Simulation summary

[r2SCAN meta-GGA] Ba2Mg4Zn3Al [P-4m2]: Ba-site Vzz = -1.25 ×10²¹ V/m², barium electric field gradient (EFG) asymmetry parameter = 0.34, abs(CQ) for Ba = 7.15 MHz, highest Ba NQR frequency = 3.64 MHz, Al-site Vzz = -2.21 ×10²¹ V/m², aluminum electric field gradient (EFG) asymmetry parameter = 0.00
[r2SCAN meta-GGA] ErPd2Si [Pnma]: Pd-site Vzz = -6.15 ×10²¹ V/m², palladium electric field gradient (EFG) asymmetry parameter = 0.63, abs(CQ) for Pd = 98.2 MHz, highest Pd NQR frequency = 27.6 MHz, Si-site Vzz = 1.90 ×10²¹ V/m², silicon electric field gradient (EFG) asymmetry parameter = 0.66
[r2SCAN meta-GGA] LiPdRhF6 [P-31c]: energy above hull (E_hull) = 0.0 meV per atom, cohesive energy (E_coh) = 3.83 eV/atom, crystal density = 5.18 g/cc
[r2SCAN+rVV10] orthorhombic SnSe [Pnma]: incompressibility = 30 GPa [experimental value: bulk modulus = 31.1 GPa (alpha-SnSe, GeS type, orthorhombic Pnma, synchrotron powder XRD in DAC)]
[r2SCAN meta-GGA] Pd3Cu2In2 [C2/m]: plasma energy ħω_p = 7.14 eV, rms Fermi velocity ⟨v_F²⟩^(1/2) = 9.59 ×10⁵ m/s, resistivity–mean free path product (ρλ) = 9.51 ×10⁻¹⁶ Ω m², minimum plasma frequency = 6.42 eV, largest principal plasma frequency = 7.78 eV, resistivity × MFP along the best axis = 8.39 ×10⁻¹⁶ Ω m²
[r2SCAN meta-GGA] CuSnSbO6 [P4_2nm]: shear elastic modulus = 98.8 GPa, Young modulus = 254 GPa, Poisson's coefficient ν = 0.29, crystal density = 6.61 g/cc, bulk modulus (K) = 196 GPa, universal elastic anisotropy index = 1.5
[r2SCAN+rVV10] RbTaCl6 [C2/c]: Rb-site Vzz = -0.27 ×10²¹ V/m², rubidium electric field gradient (EFG) asymmetry parameter = 0.54, abs(CQ) for Rb = 0.856 MHz, highest Rb NQR frequency = 0.448 MHz, Ta-site Vzz = -0.70 ×10²¹ V/m², tantalum electric field gradient (EFG) asymmetry parameter = 0.84
[r2SCAN meta-GGA] ThCu3Al2 [Cmmm]: per-atom electron population of the occupied Th(6d) states = 3.2, occupied Th 6d band centre relative to EF = -2.53 eV, per-atom electron population of the occupied Th(5f) states = 0.5, occupied Th 5f band centre relative to EF = -1.92 eV, per-atom electron population of the occupied Cu(3d) states = 9.7, occupied Cu 3d band centre relative to EF = -3.52 eV
[r2SCAN meta-GGA] LaCu10Ag [Pmmm]: average atomic basin volume of lanthanum from Bader analysis = 20.5 Å3, average atomic basin volume of copper from Bader analysis = 13.4 Å3, average atomic basin volume of silver from Bader analysis = 18.8 Å3
[r2SCAN meta-GGA] Cu3HfS4 [Amm2]: real part of the dielectric constant at a wavelength of 633 nm = 9.5, ε″(633 nm) = 2.6
[GW (G₀W₀@r2SCAN)] YOF [Fddd]: computed bandgap = 7.66 eV [experimental value: YOF (R-3m): band gap = 7.2 eV (powder)]
[r2SCAN meta-GGA] CaEu2OsO6 [P2_1/c]: computed band gap including spin-orbit coupling = 0.00 eV
[r2SCAN meta-GGA] LaRuGeN [P4/nmm]: mean atomic volume = 17.4 Å³ per atom
[r2SCAN+SOC] CaRe2O8 [P-3m1]: SOC-induced valence-band spin splitting = 0.00 meV, valence-band linear Rashba/Dresselhaus spin-splitting coefficient = 0.00 eV Å, conduction-band spin splitting = 0.00 meV, k-linear conduction-band spin-splitting coefficient = 0.00 eV Å
[r2SCAN meta-GGA] ZrAu6In [Pmm2]: Zr-site Vzz = 1.42 ×10²¹ V/m², zirconium electric field gradient (EFG) asymmetry parameter = 0.88, abs(CQ) for Zr = 6.06 MHz, highest Zr NQR frequency = 1.63 MHz, In-site Vzz = -0.55 ×10²¹ V/m², indium electric field gradient (EFG) asymmetry parameter = 0.35
[r2SCAN meta-GGA] Ba2In7Si [P-4m2]: wavelength at the reflectance minimum = 550 nm, reflectance R(λ_dip) = 58 %
[r2SCAN meta-GGA] Y4CuIn [C2/c]: mean atomic volume = 27.9 Å³ per atom
[r2SCAN+rVV10] CaLa2SnO [P4/mmm]: spin contribution to the total magnetic moment with SOC = 0.50 μB per formula unit
[r2SCAN+rVV10] Ba8Se3S4 [C2/m] (remark: metallic, and in good metals electrons carry most of the heat): bulk-to-shear modulus ratio = 1.73, longitudinal elastic wave velocity (vl) = 3.87 km s⁻¹, shear-wave speed cs = 2.21 km s⁻¹, vm = 2.46 km s⁻¹, Debye temperature TD = 221 K, amorphous limit of the lattice thermal conductivity = 0.42 W/(m K)
[r2SCAN meta-GGA] Na2Gd2Ti3O10 [I4/mmm]: energy above hull (E_hull) = 77 meV per atom, cohesive energy (E_coh) = 6.31 eV/atom, crystal density = 5.40 g/cc
[r2SCAN meta-GGA] TiTa3W4 [Immm] (remark: metallic, and in good metals electrons carry most of the heat): bulk-to-shear modulus ratio = 3.13, longitudinal elastic wave velocity (vl) = 4.53 km s⁻¹, shear-wave speed cs = 2.14 km s⁻¹, vm = 2.41 km s⁻¹, Debye temperature TD = 281 K, amorphous limit of the lattice thermal conductivity = 0.75 W/(m K)
[r2SCAN shifted to the HSE06 gap] Na(H2SeO3)(HSeO3) [Pc]: zero-frequency electronic refractive index = 1.70, optical permittivity ε_opt = 2.90, n(589 nm) = 1.73, double refraction at long wavelengths = 0.139, double refraction for 589 nm light = 0.146, Abbe no. = 38
[r2SCAN+rVV10] CsBaSb [P6_3/mmc]: electron eff. mass (ab plane) = 0.37 m₀, conduction-band effective mass along c = 0.24 m₀
[r2SCAN+rVV10] Y4SbTe2S [P2/m]: abs. cross section per particle volume (small sphere in water, 400–700 nm) = 18 μm²/μm³, abs. cross section per particle volume (small sphere in water, 700–1350 nm) = 13 μm²/μm³
[r2SCAN+U] SrZnFe(PO4)2 [P-1]: Sr-site Vzz = -7.87 ×10²¹ V/m², strontium electric field gradient (EFG) asymmetry parameter = 0.60, abs(CQ) for Sr = 58.0 MHz, highest Sr NQR frequency = 9.39 MHz, Zn-site Vzz = -5.61 ×10²¹ V/m², zinc electric field gradient (EFG) asymmetry parameter = 0.33
[r2SCAN meta-GGA] PaAs [Fm-3m]: average partial charge on protactinium by Bader partitioning = 1.70 e, average partial charge on arsenic by Bader partitioning = -1.70 e
[r2SCAN+rVV10] PtAlTe4 [C2/m]: elastic modulus c11 = 51.6 GPa, elastic modulus c12 = 40.0 GPa, elastic modulus c13 = 40.2 GPa, elastic modulus c22 = 121 GPa, elastic modulus c23 = 27.7 GPa, elastic modulus c33 = 103 GPa
[r2SCAN meta-GGA] La2CrPdAs2O2 [P-4m2]: average atomic basin volume of lanthanum from Bader analysis = 19.7 Å3, average atomic basin volume of chromium from Bader analysis = 12.7 Å3, average atomic basin volume of palladium from Bader analysis = 19.9 Å3, average atomic basin volume of arsenic from Bader analysis = 25.5 Å3, average atomic basin volume of oxygen from Bader analysis = 13.4 Å3
[r2SCAN meta-GGA] Ba2Zn3Al5 [Ibam]: ε″ (interband, 0.5 eV) = 39, ε″ (interband, 0.75 eV) = 24, ε″ (interband, 1 eV) = 17, ε″ (interband, 1.25 eV) = 17, ε″ (interband, 1.5 eV) = 20, ε″ (interband, 2 eV) = 21
[r2SCAN meta-GGA] NiAuGa4 [P4/mmm]: average partial charge on nickel by Bader partitioning = -0.68 e, average partial charge on gold by Bader partitioning = -1.03 e, average partial charge on gallium by Bader partitioning = 0.43 e
[r2SCAN meta-GGA] SrCo2AsP [I4mm]: P-site Vzz = 1.63 ×10²¹ V/m², phosphorus electric field gradient (EFG) asymmetry parameter = 0.00
[r2SCAN+rVV10] C4O8N8Cl4 [P2_1/c]: NN O–N separation = 1.20 Å, N–N nearest-neighbor distance = 1.26 Å, NN C–N separation = 1.28 Å, C–C nearest-neighbor distance = 1.51 Å, NN N–Cl separation = 1.68 Å, NN C–Cl separation = 1.72 Å